Simulation summary

We ran r²SCAN on CdMnO3 (I4/mcm) (on the lattice of CdTiO3) and found that its net magnetic moment μ is 0.60 μ_B/atom. We ran HISS on CrFeIr2 (Pmmm, No. 47) (+3% biaxial strain in (001), no Poisson relaxation) (remark: doubtful: the run may have ended in a false, metastable or unconverged electronic or spin state) and found that its net magnetic moment μ is 1.11 μ_B/atom. We ran r²SCAN on MnCoGe (I4mm) (remark: doubtful: it relaxed to a cell whose proportions differ from the given one's by over 8%) and found that its DOS near E_F (about ±0.2 eV) is 0.695 states/eV per atom, its Fermi-surface average of v_F is 3.334 10⁵ m/s, its spin polarisation near the Fermi level is -60.03 %, its maximum site-projected spin moment is 3.690 μ_B and its orbital magnetic moment of the most magnetic element is 0.019 μ_B. When MnCoGe (hexagonal Ni2In-type, P63/mmc) is measured, the ordered moment is 2.4 μB (for Mn, NMR). When CBrN (I4mm, No. 107) (at 2 GPa) is calculated with HSE06+D3, the lattice constant a is 4.889 angstrom, the c-axis length is 5.615 angstrom, the density is 2.621 g cm⁻³, the mean NN distance is 1.361 angstrom and the mean radius of the first coordination shell around the bromine site is 1.771 angstrom. Measurements on CBrN (Pmmn) at ambient pressure find a density of 2.015 g/cm³ (293 K). We ran SCAN+rVV10 on In2Si2O7 (Fd-3m, No. 227) and found that its average electron effective mass is 0.30 m_0. When TiAu2Zn (P4/mmm, No. 123) is calculated with PBEsol (remark: without LO-TO splitting), the top zone-centre optical mode is 229 1/cm. When HfTiVTa2C5 (Pm, No. 6) is calculated with WC, the DOS near E_F (about ±0.4 eV) is 0.330 states/eV per atom. We ran rVV10 on C26H26I2N2S3 (P-1) and found that its formation energy is -0.08 eV/atom. When Nb4W2AgCu (R-3m, No. 166) is calculated with PBEsol, the c33 is 294.8 GPa, the c44 is 36.86 GPa, the Poisson's ratio from the Hill-averaged bulk and shear moduli is 0.403, the longitudinal wave speed c_L in a polycrystal is 4.790 km/s, the polycrystalline shear wave velocity is 1.933 km/s and the Debye temperature Θ_D from the average sound velocity is 256.6 K. We ran PBEsol on Ag3GeF7 (R3m, No. 160) (uniaxial strain ε = +1.5% along [11-20]) (remark: doubtful) and found that its hole effective mass (harmonic mean over directions) is 6.156 m_0. When HgCoC4N4Se4 (I-4, No. 82) (+1.6% biaxial strain in (001), no Poisson relaxation) is calculated with r²SCAN (remark: doubtful: it relaxed to a cell whose proportions differ from the given one's by over 8%), the hole effective mass (harmonic mean over directions) is 2.679 m_0, the maximum site-projected spin moment is 2.486 μ_B, the energy relative to the unstrained structure is 1.040 meV atom⁻¹ and the mean in-plane stress σ_∥ (positive = tensile) is 0.445 GPa. When Ba2ZnAsSb (Cmc21, No. 36) is calculated with r²SCAN, the volume per atom is 34.6 Å³ per atom. When TaRu2In (Fm-3m, No. 225) (+2.25% [110]/[001] shear strain) is calculated with MACE-MPA-0 (machine-learned potential), the energy relative to the unstrained structure is 3.548 meV atom⁻¹ and the τ is 3.138 GPa. When Ta5WMn4 (P4/mmm) (at 6 GPa) is calculated with LDA, the DOS near E_F (about ±0.2 eV) is 0.521 states/eV per atom. When Nb3Ru (Pm-3n, No. 223) (ε = +1% along [111], all other strain components zero) is calculated with HSE06, the calculated band gap E_g is 0.00 eV. When LiMgPtAs (F-43m, No. 216) is calculated with WC, the DOS near E_F (about ±0.2 eV) is 0.149 states/eV per atom. We ran PBEsol on Ru7In3 (C2/m, No. 12) and found that its formation energy is 0.31 eV/atom. We ran PBEsol on CsRuO3 (R-3m) and found that its volume per atom is 16.7 Å³ per atom. When Fe3Pb4 (C2/m, No. 12) is calculated with r²SCAN, the density is 10.91 g cm⁻³, the mean NN distance is 2.697 angstrom, the lattice constant a is 13.11 angstrom, the unit-cell parameter b is 4.352 angstrom, the c-axis length is 5.583 angstrom and the lattice parameter β (conventional cell) is 107.8 degrees. We ran PBEsol+SOC on UGeSe (I4/mmm, No. 139) (remark: doubtful) and found that its net magnetic moment μ is 0.43 μ_B/atom. When Li2Ga2SiS6 (Cc, No. 9) (at the lattice parameters of Li2In2SiS6) is calculated with HSE06, the calculated direct band gap is 3.553 eV, the polycrystalline shear modulus in the Voigt-Reuss-Hill approximation is 19.32 GPa, the isotropic Young's modulus in the Voigt–Reuss–Hill (VRH) scheme is 45.20 GPa, the Poisson's ratio from the Hill-averaged bulk and shear moduli is 0.170, the longitudinal wave speed c_L in a polycrystal is 4.399 km/s and the polycrystalline shear wave velocity is 2.774 km/s. When ScYAsSb (R3m, No. 160) is calculated with r²SCAN, the DOS near E_F (about ±0.2 eV) is 0.132 states/eV per atom, the polycrystalline shear modulus in the Voigt-Reuss-Hill approximation is 47.41 GPa, the isotropic Young's modulus in the Voigt–Reuss–Hill (VRH) scheme is 117.6 GPa, the c11 is 132.5 GPa, the c12 is 39.45 GPa and the c13 is 52.47 GPa. We ran rVV10 on C10H10Cl4N2Zn (P21/c) and found that its formation energy is -0.36 eV/atom. When TiIrRhAl (I-4m2, No. 119) is calculated with PBEsol, the volume per atom is 14.0 Å³ per atom. We ran r2SCAN+D3(BJ) on TaPt2Se3Te3 (Cm, No. 8) and found that its lattice constant a is 19.06 angstrom, its unit-cell parameter b is 3.767 angstrom, its c-axis length is 6.218 angstrom, its density is 8.857 g cm⁻³, its mean NN distance is 2.572 angstrom and its lattice parameter β (conventional cell) is 90.75 degrees. When Hg2Zn5S5Se2 (R3m, No. 160) is calculated with SG4, the calculated direct band gap is 0.621 eV. When Hf2In2C (R-3m, No. 166) is calculated with PET-OMAD-S (machine-learned potential), the formation energy is -0.60 eV/atom. When CuSiF6 (R-3, No. 148) is calculated with WC, the DOS near E_F (about ±0.2 eV) is 0.674 states/eV per atom, the spin polarisation near the Fermi level is -100 % and the maximum site-projected spin moment is 0.744 μ_B. We ran PBEsol on LiBaYICl5 (P1, No. 1) and found that its formation energy is -2.21 eV/atom. When Pt2NiAg3 (C2/m, No. 12) is calculated with PBEsol+DMFT, the calculated band gap E_g is 0.00 eV. When SnC2N2Se2 (P-1, No. 2) is calculated with HLE16 (remark: doubtful), the hole effective mass (harmonic mean over directions) is 0.925 m_0. When Sn2SSe (Pmc21, No. 26) is calculated with GLLB-SC, the average electron effective mass is 0.26 m_0.